ordered Cs0.8K0.2H in R-3m
functional: PET-OMat-S (machine-learned potential)
B0: 10 GPa

ScAg2Zn in P4mm, (110) face, 11.7 Å slab
functional: N12
DOS near EF (about ±0.2 eV): 0.666 states/eV per atom

Mn6FeCo5 in Immm, (001) face, 17.8 Å slab
functional: vdW-DF-C09
DOS near EF (about ±0.2 eV): 1.043 states/eV per atom
spin polarisation in the vicinity of the Fermi level: 54.58 %
highest spin magnetic moment among all atomic sites: 3.202 Bohr magnetons

NiCu8 in I4/mmm, (001) face, 7.1 Å slab
functional: HSE06
remark: doubtful
DOS near EF (about ±0.2 eV): 0.219 states/eV per atom

Sr8RuIrO12 in R-3
functional: BLYP
highest spin magnetic moment among all atomic sites: 1.725 Bohr magnetons

ordered InP0.6Sb0.4 in C2
functional: HSE06
theoretical largest gap near EF: 0.854 eV
theoretical HOMO-LUMO gap: 0.854 eV

ZrNbCAs in P-3m1, neutral As-on-C antisite (next to 6 Zr), 32-atom cell
functional: HISS
DOS near EF (about ±0.4 eV): 0.209 states/eV per atom

HfZrTi4N6 in P3m1, C substituting for N (site 2 of 6), 1 in 24
functional: r²SCAN
a: 3.084 Å
unit-cell edge length c: 15.04 Å
mean distance between the dopant and its 6 nearest neighbours: 2.173 Å
relative variation of the volume per atom: 0.309 %

chalcopyrite AgGaS2 in I-42d, Pt substitutional on Ag, 12.5% Pt doping
functional: PBEsol
remark: doubtful: the moment doesn't fit the electron count, so bands are partly filled on this k-mesh
net spin magnetisation per cell: 0.852 Bohr magnetons
highest spin magnetic moment among all atomic sites: 0.365 Bohr magnetons

Heusler ScPd2Sn in Fm-3m, (110) face, 11.5 Å slab
functional: r2SCAN-L
WF: 3.92 eV

CoNi in C2/m
functional: PBEsol+SOC
magnetic moment: 1.15 μB per atom
experiment: Co0.5Ni0.5 (alloy, Fm-3m): saturation moment per atom = 1.14 μB

V3Ga2, (100) thin film, ~10 Å thick, outermost Ga replaced by In
functional: HISS
theoretical Eg: 0.00 eV

Tl2PtCl4Br2 in I4/mmm
functional: HSE06
atomic volume: 29.3 Å3/atom

Ag2HgSiS3Se in Cm, (010) face, 11.8 Å slab
functional: HSE06
CBM depth below vacuum: 4.55 eV

La2CuSi2 in C2/m, (010) face, 6.3 Å slab
functional: PBEsol
surface energy per unit area: 1.40 J/m^2

K2SCl4Br2 in I4/m, (101) face, 22.7 Å slab
functional: PBEsol+D3(BJ)
CBM depth below vacuum: 4.24 eV

Al2NP in Cm, (010) surface, 3.5 Å film
functional: HSE06
theoretical smallest direct gap: 3.796 eV

Sc2HfGa5 in I4mm
functional: HSEsol
DOS near EF (about ±0.4 eV): 0.344 states/eV per atom

MnCo2Sn in Fm-3m
functional: rMS-RPBEl
DOS near EF (about ±0.4 eV): 0.435 states/eV per atom
spin polarisation in the vicinity of the Fermi level: 47.23 %
highest spin magnetic moment among all atomic sites: 3.290 Bohr magnetons
experiment: ordered moment = 3.6 μB (L2_1, for Mn)

ordered LaSe0.5S0.5 in P4/mmm
functional: r²SCAN
atomic volume: 27.0 Å3/atom

Fe2Al3Si in Fd-3m
functional: optB86b-vdW
DOS near EF (about ±0.4 eV): 0.585 states/eV per atom

CaMnIn4Se8 in R3m, Ga substitutional on In (6-fold site), 1 out of 8
functional: PBEsol
a: 8.129 Å
unit-cell edge length c: 19.43 Å
mean distance between the dopant and its 6 nearest neighbours: 2.655 Å
relative variation of the volume per atom: -1.361 %

Zn4Sn3SiP8 in C2
functional: LMBJ
effective mass of electrons: 0.38 mₑ

Y3Tl in R-3m, under +0.75% of biaxial strain in the (111) plane
functional: r²SCAN
DOS near EF (about ±0.4 eV): 1.241 states/eV per atom

Si2N2O in Cmc2_1
functional: r²SCAN
atomic volume: 11.9 Å3/atom
experiment: volume = 11.76 Å³/atom (diffraction)

HfSe3 in P21/m, Nb substituting for Se (site 1 of 3), 1 in 24
functional: r2SCAN+D3(BJ)
remark: doubtful
ΔE_sub: -0.14 eV

Mg4Pd2Ag3 in P-3m1
functional: EAM (force field)
wavenumber of the lowest-lying optical phonon at the Brillouin zone centre (negative if imaginary): 56.77 cm⁻¹

LaPtAuSi2 in P4/nmm, (100) face, 8.6 Å slab
functional: HISS+SOC
DOS near EF (about ±0.2 eV): 0.414 states/eV per atom

CsRbAuP in P2_1/m, Se substitutional on P, 1 out of 8
functional: HSE06
theoretical largest gap near EF: 1.217 eV
theoretical HOMO-LUMO gap: 0.000 eV

Ti5Pd in Cmmm, Ta substituting for Ti (site 2 of 3), 1 in 20
functional: SOGGA
remark: doubtful: it includes the strain energy of another functional's geometry
ΔE_sub: 0.23 eV

Ba5Ta4O15 in P-3m1, Ir substitutional on Ta (3-fold site), 1 out of 4
functional: r2SCAN+rVV10
remark: doubtful: differences from other cells or methods may come from unequal k-meshes, smearings or other settings
highest spin magnetic moment among all atomic sites: 0.830 Bohr magnetons

Nb6NiCu in I4/mmm, (100) face, 4.6 Å slab
functional: PBEsol
surface energy per unit area: 2.27 J/m^2